ScMn6Ga2Ge4 (P6/mmm); DFT (PBE); E_form -0.27 eV atom⁻¹
Ba4MnO5 (Cmcm); r²SCAN+U; computed smallest direct gap 2.26 eV
CoOsAl2 (Fm-3m); DFT (r2SCAN); theoretical density 10.05 g cm⁻³; signed distance to the hull of all other phases (positive above) 6 meV/atom; cohesive energy of the solid 5.51 eV atom⁻¹; N(EF) 0.35 per eV per atom
Li4BiCuS4 (P-3m1); r²SCAN+D4; V/N 17.5 Å³/atom
antiferroelectric NaCN (Pmmn); DFT (r2SCAN); V/N 15.7 Å³/atom
FeTiO4 (Cmmm); r²SCAN+rVV10; V/N 10.1 Å³/atom
W2Pt4Sb (P4/mmm); DFT (r2SCAN); E_form -0.26 eV atom⁻¹
K2MnO2 (Immm); DFT (r2SCAN); maximum magnetic moment on an individual atom 2.61 μB; volume magnetization μ0M 0.00 T; energetic preference for ferromagnetism over the lowest-lying alternative ordering -40 meV per magnetic atom
Na3Au2O4F (C2/m); DFT (r2SCAN); V/N 13.0 Å³/atom
AlTaO4 (C2/m); DFT (r2SCAN); V/N 11.8 Å³/atom; vs measured: volume = 11.73 Å³/atom (diffraction)
MgGaSe2Br (P6_3mc); DD-r²SCANH with spin-orbit coupling; computed VBM–CBM gap 2.50 eV
ZrTa2WOs2 (P4/mmm); DFT (r2SCAN); theoretical density 16.82 g cm⁻³; signed distance to the hull of all other phases (positive above) 33 meV/atom; cohesive energy of the solid 8.04 eV atom⁻¹; N(EF) 0.25 per eV per atom
LiCoFeF6 (P321); r²SCAN+U; magnetic moment per atom 0.22 Bohr magnetons per atom
CsNa2Pb2Cl7 (P4/mmm); HSE06, on r²SCAN's cells; rate of change of the HSE06 band gap with pressure -131.3 meV per GPa; dE_g/d(ln V) (HSE06) 3.56 eV
Na3MgH5 (P4/mbm); DFT (r2SCAN); magnetic moment per atom 0.00 Bohr magnetons per atom
MnCrCl4 (P21212); r²SCAN+U; maximum magnetic moment on an individual atom 4.45 μB; volume magnetization μ0M 0.00 T; energetic preference for ferromagnetism over the lowest-lying alternative ordering -16.7 meV per magnetic atom